| Formula | Symmetry | Case | Functional | Remark | Result | measured |
|---|---|---|---|---|---|---|
| La₂Ni₂O₅ | C2/c, no. 15 | Cl_O (4-fold site), 1 out of 20 | HSE | - | theoretical largest eigenvalue gap in the neighborhood of the Fermi level 1.612 eV; theoretical HOMO-LUMO gap 0.000 eV; net spin magnetic moment per cell 7 μB; largest local magnetic moment (spin contribution) 1.646 μB | - |
| CaAl₂O₄ (monocalcium aluminate) | P2₁/m, no. 11 | Cr_Al (site 2 of 2), 1 out of 8 | HSE | - | theoretical largest eigenvalue gap in the neighborhood of the Fermi level 5.569 eV; theoretical HOMO-LUMO gap 5.569 eV; net spin magnetic moment per cell 3 μB; largest local magnetic moment (spin contribution) 2.531 μB | - |
| CaOBr | - | Te_Br in a sheet, 1 out of 8 | GGA-PBEsol | doubtful: the cell isn't fully relaxed | theoretical largest eigenvalue gap in the neighborhood of the Fermi level 1.251 eV; theoretical HOMO-LUMO gap 0.000 eV | - |
| In3AlSb4 | Cm | P substituting for Sb (site 6 of 8), 1 in 16 | GW (G0W0@r2SCAN) | - | theoretical largest eigenvalue gap in the neighborhood of the Fermi level 0.580 eV; theoretical HOMO-LUMO gap 0.580 eV | - |
| RhBiS | P213 | - | OFR2 | - | theoretical largest eigenvalue gap in the neighborhood of the Fermi level 0.487 eV; theoretical HOMO-LUMO gap 0.487 eV | - |
| Cd₂Zn₅S₆Se | R3m, no. 160 | neutral Zn_Cd (next to 4 S), 42-site supercell | SG4 | - | theoretical largest eigenvalue gap in the neighborhood of the Fermi level 0.691 eV; theoretical HOMO-LUMO gap 0.691 eV | - |
| hexagonal BiPO4 | P3121 | Si substituting for P, 1 in 6 | HSE | - | theoretical largest eigenvalue gap in the neighborhood of the Fermi level 5.048 eV; theoretical HOMO-LUMO gap 0.000 eV; net spin magnetic moment per cell 1 μB; largest local magnetic moment (spin contribution) 0.154 μB | undoped BiPO4 (phase not stated): band gap = 3.85 eV |
| Cd5Hg3Te8 | Cm | - | HSE | - | theoretical largest eigenvalue gap in the neighborhood of the Fermi level 0.752 eV; theoretical HOMO-LUMO gap 0.752 eV | - |
| Sr2SiS4 | Ama2 | neutral S vacancy (3-fold site), 28-atom cell | DFT-LDA | - | theoretical largest eigenvalue gap in the neighborhood of the Fermi level 2.119 eV; theoretical HOMO-LUMO gap 2.119 eV | Sr2SiS4 (P21/m): optical gap = 4.35 eV (roughly, the onset of absorption, at an unstated temperature, by diffuse reflectance, on a powder) |
| Ta2O5 | Pmmn | V substituting for Ta, 6.25% V | r²SCAN | - | theoretical largest eigenvalue gap in the neighborhood of the Fermi level 1.973 eV; theoretical HOMO-LUMO gap 1.973 eV | undoped Ta2O5 (phase not stated): band gap = 3.9 eV |
| B-niobium pentoxide | C2/c, no. 15 | - | DD-r2SCANH | - | theoretical largest eigenvalue gap in the neighborhood of the Fermi level 4.578 eV; theoretical HOMO-LUMO gap 4.578 eV | Nb2O5 (U3O8 type): band gap = 3.3 eV |
| Zn₃Mo₂O₉ | P2₁/m, no. 11 | H_O (site 7 of 7), 1 out of 18 | HSE | - | theoretical largest eigenvalue gap in the neighborhood of the Fermi level 2.495 eV; theoretical HOMO-LUMO gap 2.495 eV; net spin magnetic moment per cell 1 μB | - |